According to vdW-DF3-opt1, FeSi2 [P4/mmm] (-2% uniaxial strain along [001]) has an atomic volume of 12 Å^3/atom. When unstrained FeSi2 (P4/mmm) is measured, the volume is 12.88 Å³/atom (diffraction). At the r²SCAN level, Cu5Al [F-43m] (on the lattice of Cu5Sn) shows a near-Fermi-level density of states (DOS, window half-width ≈ 0.2 eV) of 0.429 states/eV per atom, a ħω_p (directional average) of 7.613 eV and a direction-averaged ρλ of 7.926 10⁻¹⁶ Ω m². At the TM level, hexagonal TaNb2C3 [P-62c] shows a near-Fermi-level density of states (DOS, window half-width ≈ 0.4 eV) of 0.582 states/eV per atom. At the PET-MAD-S 1.6 (machine-learned potential) level, orthorhombic Cs2CdTe2 [Ibam] shows an atomic volume of 46 Å^3/atom. At the HSE03 level, monoclinic La2SbS [C2/m] shows a theoretical band gap of 0.0 eV. According to GAM, hexagonal ordered Sc1.5Ga0.5YN3 [P-6m2] (remark: doubtful: it includes the strain energy of another functional's geometry) has a ΔE_f of -0.9 eV/atom. At the r²SCAN level, orthorhombic MgHgZnS3 [Pmm2] shows an atomic volume of 23 Å^3/atom. At the HSE level, orthorhombic ordered CaSe0.8Te0.2 [Immm] shows a transverse sound velocity v_t of the polycrystalline aggregate of 2.883 km s⁻¹ and a Debye temperature from elastic constants of 314.9 K.